Computed values

Compound & Symmetry & System & Theory & Remark & Result & measured \\
\hline
trigonal La-Ga-Zn-Cd compound La$_{2}$Ga$_{2}$ZnCd & P-3m1 & - & r2SCAN+rVV10 & - & formation energy from the elements -0.6 eV atom⁻¹ & - \\
tetragonal cesium osmium sulfide (Cs$_{3}$OsS$_{4}$) & I4/mmm & - & TASK & - & calculated VBM–CBM gap 0.0 eV & - \\
rhombohedral indium trifluoride & R-3c & ε$_{biax}$ = -0.75% in the (0001) plane & PBE0@PBE & - & calculated VBM–CBM gap 7.1 eV & unstrained InF3 (R-3c): band gap 8.2 eV \\
CaSnCl4 & C2/m & +3.6% biaxial strain in the (100) plane, other dimensions held & HSE06 & - & calculated VBM–CBM gap 3.8 eV & - \\
chromium aluminium carbide MAX phase & P6$_{3}$/mmc & - & SevenNet-0 (machine-learned potential) & - & polycrystalline shear modulus in the Voigt-Reuss-Hill approximation 46.52 GPa; Hill Young's modulus E$_{H}$ 128.4 GPa; elastic stiffness c11 219.7 GPa; elastic stiffness c12 143.3 GPa; elastic stiffness c13 152.9 GPa; elastic stiffness c33 295.2 GPa & shear modulus 121 GPa (ceramic), Young's modulus 288 GPa (211 MAX phase) \\
tetragonal palladium silicide (Pd$_{6}$Si) & P4/mmm & lattice parameters set to Au$_{6}$Si values & PBEsol & - & DOS within ~0.2 eV of E$_{F}$ 0.769 states/eV per atom; polycrystalline shear modulus in the Voigt-Reuss-Hill approximation 30.50 GPa; Hill Young's modulus E$_{H}$ 80.69 GPa; elastic stiffness c11 109.5 GPa; elastic stiffness c12 55.81 GPa; elastic stiffness c13 57.45 GPa & - \\
monoclinic GaAlAg$_{2}$GeO$_{6}$ & C2 & - & LDA & doubtful: it includes the strain energy of another functional's geometry & formation energy from the elements -1.8 eV atom⁻¹ & - \\
monoclinic cesium potassium chromium telluride (CsK$_{2}$Cr$_{3}$Te$_{6}$) & C2/m & alternating spin-up and spin-down (001) planes & HSE06 & - & largest atomic spin magnetic moment 3.432 μB & - \\
triclinic C$_{20}$H$_{13}$Br$_{2}$N & P-1 & - & CAM-B3LYP & - & calculated E$_{g}$^dir 6.502 eV & - \\
trigonal SnCaTeO$_{6}$ & P312 & - & PBEsol & - & directional harmonic mean hole mass ⟨1/m$_{h}$*⟩⁻¹ 3.447 m_e; polycrystalline shear modulus in the Voigt-Reuss-Hill approximation 51.04 GPa; Hill Young's modulus E$_{H}$ 131.3 GPa; elastic stiffness c11 235.9 GPa; elastic stiffness c12 112.3 GPa & - \\
orthorhombic Mo-Co-Pt compound Mo$_{3}$Co$_{3}$Pt$_{2}$ & Pmm2 & - & MN15-L & - & net magnetic moment μ 0.7 μB per atom & - \\
Nb6Sn2As & P-62m & - & r2SCAN+SOC & - & calculated VBM–CBM gap 0.0 eV & - \\
tetragonal Sc-Ti-Ir compound ScTiIr$_{2}$ & P4/mmm & lattice parameters set to ScTiNi$_{2}$ values & PBEsol & - & DOS within ~0.2 eV of E$_{F}$ 0.781 states/eV per atom; average Fermi velocity 3.649 10⁵ m/s & - \\
orthorhombic ScB$_{4}$N$_{5}$ & Imm2 & - & PBEsol & - & lowest zone-center optical phonon frequency (negative if imaginary) -102.8 cm-1; photon energy at which the absorption coefficient reaches 10 μm⁻¹ 3.526 eV; 589 nm reflectivity 20.24 %; index of refraction at 589 nm 2.626; Im(ñ) at 589 nm 0.150; index of refraction at 193 nm 2.726 & - \\
Nb8Co & Fmmm & at 4 GPa & r2SCAN+rVV10 & - & net magnetic moment μ 0.1 μB per atom & - \\
tetragonal zirconium molybdenum nitride (Zr$_{4}$MoN$_{4}$) & I4/m & - & r²SCAN & - & DOS within ~0.2 eV of E$_{F}$ 0.204 states/eV per atom & - \\
cubic Mg-Mn-Rh compound MgMnRh$_{2}$ & Fm-3m & lattice parameters set to MgTaRh$_{2}$ values & r2SCAN+SOC & - & DOS within ~0.2 eV of E$_{F}$ 0.885 states/eV per atom; largest atomic spin magnetic moment 3.991 μB; largest magnitude of the atomic orbital moment μ$_{L}$ 0.021 μB & - \\
orthorhombic iridium cobalt ruthenium silicide (IrCo$_{2}$RuSi$_{4}$) & Pmmm & - & r²SCAN & - & longest Si bond length in the first coordination shell 2.708 Å & - \\
orthorhombic Ga$_{2}$SeTe$_{2}$ & Imm2 & ε_[100] = +1.5%, uniaxial & M06 & - & calculated E$_{g}$^dir 2.491 eV & unstrained Ga2SeTe2 (defect zincblende with ordered vacancy planes, F-43m): band gap 1.22 eV (optical transmission and reflectance) \\
MnRhCoSi & F-43m & -1% biaxial strain in the (001) plane & WC & - & DOS within ~0.2 eV of E$_{F}$ 0.290 states/eV per atom; average Fermi velocity 5.538 10⁵ m/s; near-E$_{F}$ spin polarization 77.82 %; largest atomic spin magnetic moment 3.212 μB & - \\
tetragonal V-Cr-Ir compound V$_{4}$CrIr$_{5}$ & P4/mmm & - & r²SCAN & - & DOS within ~0.2 eV of E$_{F}$ 1.013 states/eV per atom & - \\
monoclinic lead zinc mercury telluride (Pb$_{2}$ZnHgTe$_{4}$) & P2/m & - & r²SCAN & - & formation energy from the elements -0.3 eV atom⁻¹ & - \\
cubic manganese zinc gallium oxide (MnZnGa$_{4}$O$_{8}$) & F-43m & ε$_{biax}$ = -1% in the (111) plane & HSE06 & - & calculated VBM–CBM gap 2.8 eV & - \\
orthorhombic barium metasilicate & P2$_{1}$2$_{1}$2$_{1}$ & - & r²SCAN & - & volume 16 Å^3/atom & - \\
tetragonal barium bismuth hydride (Ba$_{2}$BiH) & P4/nmm & - & vdW-DF3-opt2 & - & volume 32 Å^3/atom & - \\
tetragonal Fe-Co-Ni compound Fe$_{4}$CoNi$_{3}$ & P4mm & ε$_{biax}$ = +3% in the (100) plane & PBEsol & doubtful & DOS within ~0.2 eV of E$_{F}$ 1.019 states/eV per atom; near-E$_{F}$ spin polarization -51.08 %; largest atomic spin magnetic moment 2.561 μB; strain energy per atom 23.49 meV/atom & - \\
tetragonal lanthanum copper selenide (LaCuSe) & P4/nmm & lattice parameters set to LaAuSe values & PBEsol & - & DOS within ~0.2 eV of E$_{F}$ 0.137 states/eV per atom & - \\
NaCl-type gallium(III) antimonide & - & - & HSEsol+SOC & - & volume 23 Å^3/atom & - \\
orthorhombic manganese tin tantalum oxide (MnSn$_{2}$TaO$_{8}$) & Immm & - & HSE06 & - & largest atomic spin magnetic moment 3.524 μB & - \\
triclinic Hf-Nb-In compound HfNb$_{3}$In$_{2}$ & P1 & ε$_{biax}$ = -1% in the (001) plane & SevenNet-l3i5 (machine-learned potential) & - & strain energy per atom 1.730 meV/atom; average in-plane stress (tensile positive) -1.380 GPa & - \\
monoclinic ScBr$_{2}$I & C2/m & - & r²SCAN & doubtful & directional harmonic mean hole mass ⟨1/m$_{h}$*⟩⁻¹ 0.843 m_e & - \\
orthorhombic SnSiGe$_{2}$ & Amm2 & - & PBEsol & - & formation energy from the elements 0.1 eV atom⁻¹ & - \\